We ran HSE06+D3(BJ) on BiNb2Te3 (space group P-3m1) (remark: doubtful: it includes the strain energy of another functional's geometry) and found that its energy of formation is 0.01 eV/atom.
When CAsF5N2OS2 (space group P21/c) is calculated with SevenNet-0+D3(BJ) (machine-learned potential), the volume is 14.1 Å³/atom. Experimentally, it has a volume of 14.87 Å³/atom (diffraction).
We ran BLYP on RbCsSc2S4 (space group P-6m2) and found that its calculated smallest direct gap is 2.494 eV.
We ran rVV10 on SiH4 (space group I-43m) (under 1 GPa pressure) and found that its calculated band gap is 6.20 eV.
When MgSiBi2 (space group P4/mmm) is calculated with r2SCAN meta-GGA, the density of states within about 0.2 eV of the Fermi level is 0.492 states/eV per atom and the mean Fermi velocity is 9.337 10⁵ m/s.
When ScNbRuIn (space group P4mm) is calculated with r2SCAN meta-GGA, the density of states within about 0.2 eV of the Fermi level is 0.749 states/eV per atom and the mean Fermi velocity is 2.521 10⁵ m/s.
When C3H9In (space group P42/n) (under 3 GPa pressure) is calculated with r2SCAN+D3(BJ) (remark: without LO-TO splitting), the top optical phonon is 3213 cm-1.
When C40 VSi2 (space group P6222) is calculated with r2SCAN meta-GGA, the lattice constant a is 4.534 Å, the lattice constant c is 6.322 Å, the density is 4.741 g/cm³, the mean distance to the nearest neighbour is 2.472 Å, the shortest distance from V to its first shell of neighbours is 2.490 Å and the longest distance from V to its first shell of neighbours is 2.650 Å. As measured, it has a = 4.571, c = 6.372 Å and a density of 4.7 g/cm³ (hexagonal).
When LuNbO4 (space group I41/amd) is calculated with DFT (PBEsol), the extinction coefficient at 193 nm is 1.351.
When Bi2RuTiO6 (space group R-3m) is calculated with rSCAN (remark: doubtful: it includes the strain energy of another functional's geometry), the energy of formation is -1.65 eV/atom.
We ran PET-OMat-S (machine-learned potential) on Co3Ni2Cu (space group P3m1) and found that its lowest optical phonon at the zone centre (negative if imaginary) is 68.03 cm⁻¹.
We ran DFT (PBEsol) on Ag2Cu4Pt3Sn3 (space group P3m1) and found that its density is 12.32 g/cm³, its mean distance to the nearest neighbour is 2.615 Å, its lattice constant a is 4.485 Å, its lattice constant c is 10.92 Å and its mean distance from the Pt site to its 14 nearest neighbours is 2.978 Å.
We ran r2SCAN meta-GGA on CsKCdPb (space group Ama2) and found that its calculated smallest direct gap is 0.696 eV.
When HfCdMg2 (space group P4/mmm) is calculated with BEEF-vdW, the energy of formation is 0.07 eV/atom.
We ran r2SCAN+D3(BJ) on Zn4SbP3Br4 (space group Cm) and found that its volume is 25.2 Å³/atom.
We ran Stillinger-Weber (force field) on Cd5ZnS3Se3 (space group P3m1) (remark: without LO-TO splitting) and found that its top optical phonon is 408 cm-1.